Compound	Space group	System	Functional	Remark	Result	experiment
AlInCu₂O₄	C2/m, monoclinic	-	LDA	-	lattice constant a 11.39 Å; lattice constant b 3.012 Å; lattice constant c 5.357 Å; density 6.078 g/cm³; mean distance to the nearest neighbour 1.864 Å; β of the conventional cell 98.22 °	-
Sn₆Cu₂Au₃Co	P-3m1, trigonal	-	vdW-DF-cx	-	theoretical band gap 0.00 eV	-
Ga2Te2ClI	P2/m	sheet, 2 layers	HSE06@PBE	-	theoretical band gap 2.44 eV	-
CaCu5-type Cu₅Y	-	neutral Y-site vacancy (V_Y), 36-atom cell, Cu-rich	PET-MAD-S 1.6 (machine-learned potential)	-	formation energy 2.08 eV	-
ordered Mg₀.₂₅Zn₀.₇₅O	Pm-3m, cubic	neutral O-site vacancy (V_O) (next to 6 Zn), 32-atom cell	r2SCAN	-	theoretical widest gap near the Fermi level 1.814 eV; theoretical gap between filled and empty levels 1.814 eV	Mg0.25Zn0.75O (alloy, P63mc): band gap = 3.83 eV (film, optical absorption)
Al6WO12	R-3	-	PBEsol	doubtful	electron effective mass 6.32 electron masses	-
gupeiite (Fe₃Si)	-	(110) surface plane, 3.9 Å film	LDA	-	work function 5.06 eV	-
Si₂Ge₃C₃	R3m, rhombohedral	-	PBE	-	density 4.564 g/cm³; mean distance to the nearest neighbour 2.037 Å; lattice constant a 6.810 Å; lattice constant c 8.426 Å; mean distance from Si to its 4 nearest neighbours 2.138 Å; mean distance from Ge to its 4 nearest neighbours 2.118 Å	-
GeSiN2O	Cc	-	PBEsol	-	static dielectric constant 6.8	-
chalcopyrite ZnSiP₂	-	-	SevenNet-0 (machine-learned potential)	-	formation energy -0.32 eV per atom	formation enthalpy = -123.9 kJ/mol, or -0.321 eV/atom
PdPtSi₂	Pmn2₁, orthorhombic	-	rev-vdW-DF2	-	density of states within about 0.4 eV of the Fermi level 0.271 states/eV per atom	-
BAl3N4	P-43m	Hg substituting for B, 1 in 4	LDA	-	theoretical widest gap near the Fermi level 3.034 eV; theoretical gap between filled and empty levels 0.000 eV	-
2H-SiC(11-20) surface	P6₃mc, hexagonal	7.7 Å film, hydrogen-capped	PBE0@PBE	-	theoretical smallest direct gap 4.735 eV	bulk SiC (cubic, F-43m): smallest direct gap = 6.0 eV (300 K)
GaAuLi₂	F-43m, cubic	-	LAK	-	density of states within about 0.4 eV of the Fermi level 0.287 states/eV per atom	-
Ba2CaB2O6	C2/m	(100) surface, 4.2 Å film	SevenNet-l3i5 (machine-learned potential)	-	surface energy 0.81 J/m²	-
rock-salt CdO(110) surface	-	9.9 Å film	BLYP	doubtful	work function 4.86 eV	-